Calculated properties

compound & symmetry & case & theory & remark & result & measured \\
\hline
AgCuZnGeTe4 & I-4 & - & r²SCAN & without LO-TO splitting & highest zone-center phonon frequency 218 cm⁻¹ & - \\
B2 ScRh & Pm-3m & (111) surface & r²SCAN & - & surface energy 2.01 J/m² & - \\
tetragonal Be₂Mo₂Ta(2 0 1) & P4/mbm & - & r²SCAN & - & surface energy 3.33 J/m² & - \\
tetragonal ordered Mg₀.₄Hg₀.₂Zn₀.₄Se & I4̄m2 & - & r2SCAN+rVV10 & - & density 5.13 g/cm³; energy above competing phases 27 meV/atom; cohesive energy 3.06 eV/atom & - \\
lacunar spinel Mo₄GaSe₈ & - & - & r²SCAN & - & volume 20.7 Å³ per atom & volume = 20.28 Å³/atom (300 K, diffraction) \\
YSb3Se6 & P21/m & - & Boltzmann equation in r2SCAN+rVV10 & - & share of the lattice thermal conductivity that is tunnelling between modes at 300 K by the Boltzmann equation in r2SCAN 16.38 %; mean width of the phonons, as a share of their frequency, in r2SCAN with dispersion forces at 300 K 3.3 %; mean lattice thermal conductivity at 300 K by the Boltzmann equation in r2SCAN 1.23 W/(m K) & - \\
orthorhombic RbGeB₃O₇ & Pna2₁ & - & r²SCAN & - & volume 12.9 Å³ per atom & volume = 12.83 Å³/atom (293 K, diffraction) \\
KTaO3 & Pm-3m & (100) surface & r²SCAN & may be polar & surface energy 1.56 J/m² & - \\
tetragonal TcNbZr & I4mm & - & r²SCAN & - & volume 17.9 Å³ per atom & - \\
orthorhombic ZrCuCsS₃ & Cmcm & temperature: 300 & r2SCAN+rVV10 & - & lattice thermal conductivity along c at 300 K by the Boltzmann equation in r2SCAN 3.42 W/(m K) & - \\
orthorhombic AlBa₃P₃ & Cmce & temperature: 600, bands: hse06, carriers: holes, doping: 19 & r2SCAN's bands fitted to HSE06's (with spin-orbit coupling) & - & band gap of the bands used, in HSE06 with spin-orbit coupling 1.34 eV & - \\
Fe2Co3Si & P-3m1 & - & Meep, on r2SCAN & - & contrast of the mask's dense lines 97.7 %; mask's difference in best focus between two pitches 5.6 nm & - \\
Cu2InS3 & Fdd2 & - & r2SCAN+rVV10 & - & shear modulus 25 GPa; Young's modulus 68 GPa & - \\
monoclinic Fe₂O₅Te & P2₁/c & - & r2SCAN+U & - & largest atomic moment 3.95 μB; magnetisation 0.00 T; lead of parallel spins over the best other order -128 meV per magnetic atom & - \\
rhombohedral ordered MgSe₀.₂S₀.₈ & R3̄m & temperature: 300 & Boltzmann equation in r2SCAN & - & mean lattice thermal conductivity at 300 K by the Boltzmann equation in r2SCAN 6.14 W/(m K); lattice thermal conductivity in its worst direction at 300 K by the Boltzmann equation in r2SCAN 4.88 W/(m K); ratio of the best direction's lattice thermal conductivity to the worst's at 300 K by the Boltzmann equation in r2SCAN 1.39; mean width of the phonons, as a share of their frequency, at 300 K by the Boltzmann equation in r2SCAN 1.66 %; share of the lattice thermal conductivity that is tunnelling between modes at 300 K by the Boltzmann equation in r2SCAN 8.24 % & - \\
cubic Co₈Mn₃Si₅(1 1 0) & Pm3̄m & - & r²SCAN & - & surface energy 2.22 J/m² & - \\
rhombohedral WY₆O₁₂ & R3̄ & - & r²SCAN & - & electronic permittivity by r2SCAN 4.22 & - \\
orthorhombic In₂IrSr(0 4 1) & Cmcm & - & r2SCAN+rVV10 & - & work function 3.43 eV & - \\
ZnMnTi2O6 & R3 & - & r2SCAN+U & - & lowest optical vibration at Γ 140 cm⁻¹ & - \\
Mg3SeS2 & Cc & - & AMSET (on r2SCAN's bands) & - & mobility of electrons in the photodiode 167.6 cm²/(V s); mobility of holes in the photodiode 6.2 cm²/(V s) & - \\
trigonal Cs₃NdP₂O₈(0001) & P3̄m1 & - & r²SCAN & 4f levels left out & ionization potential 4.79 eV & - \\
triclinic Cs₂PSe₅ & P1̄ & - & HSE06 & - & complexity factor of the holes in HSE06 2.0; hole mass in HSE06, in the lightest direction 1.23 mₑ; hole mass in HSE06, in the heaviest direction 15.82 mₑ; least vertical distance from the holes' band to the next, near its edge, in HSE06 0.06 eV; assured complexity factor of the holes in HSE06 2.0; assured density-of-states mass of the holes in HSE06 3.41 mₑ & - \\
orthorhombic Ir₇Fe₅ & Cmmm & - & r²SCAN & - & depth of absorption at 30.4 nm by TDDFT 14.6 nm; depth of absorption at 58.4 nm by TDDFT 4.5 nm; reflectance at 30.4 nm by TDDFT 1.87 %; reflectance at 58.4 nm by TDDFT 23.1 % & - \\
CaCu5-type lanthanum pentanickel & P6/mmm & double counting: fixed, kelvin: 600, wavelength: 250 & r2SCAN+DMFT at 600 K with a fixed double counting, paramagnetic, from the conductivity under 0.5 eV & - & plasma energy of the conductivity under 0.5 eV by DMFT 4.36 eV & - \\
defect chalcopyrite mercury gallium telluride & - & - & r2SCAN+rVV10 & - & density 6.34 g/cm³; energy above competing phases -20 meV/atom; cohesive energy 2.75 eV/atom & density = 6.481 g/cm³ (tetragonal defect chalcopyrite type, X-ray density) \\
tetragonal Pd₃AgS₄(1 0 0) & P4₂/m & - & r2SCAN+rVV10 & - & work function 5.20 eV & - \\
triclinic MoLuO₄ & P1̄ & - & HSE06, on the structure from r2SCANh, of the electrons alone, at long wavelengths & - & refractive index in HSE06 2.212; birefringence in HSE06 0.452 & - \\
Zn4V2O9 & P21 & - & r²SCAN & - & formation energy -2.07 eV per atom & - \\
rhombohedral NdKTe₂ & R3̄m & temperature: 300, mass of: K, mass: 132.9 & Boltzmann equation in r2SCAN+rVV10, with K's mass set to 132.9 & - & mean lattice thermal conductivity at 300 K by the Boltzmann equation in r2SCAN, with one element's mass changed 2.25 W/(m K); lattice thermal conductivity in its best direction at 300 K by the Boltzmann equation in r2SCAN, with one element's mass changed 2.53 W/(m K); lattice thermal conductivity in its worst direction at 300 K by the Boltzmann equation in r2SCAN, with one element's mass changed 1.71 W/(m K); ratio of the best direction's lattice thermal conductivity to the worst's at 300 K by the Boltzmann equation in r2SCAN, with one element's mass changed 1.48; mean lattice thermal conductivity with one isotope of each element at 300 K by the Boltzmann equation in r2SCAN, with one element's mass changed 2.28 W/(m K); mean width of the phonons, as a share of their frequency, at 300 K by the Boltzmann equation in r2SCAN, with one element's mass changed 1.62 % & - \\
tetragonal Pd₂SrGe₂ & I4/mmm & - & r2SCAN with the coupling to phonons & - & Sommerfeld coefficient γ in r2SCAN 11.08 mJ/(mol K²) & - \\
orthorhombic HfGeTe₄ & Cmc2₁ & - & HSE06+D3 & - & net magnetic moment 0.00 μB per atom & - \\
rhombohedral Rh₄MgY₃ & R3̄m & - & r²SCAN & - & bulk modulus 117 GPa & - \\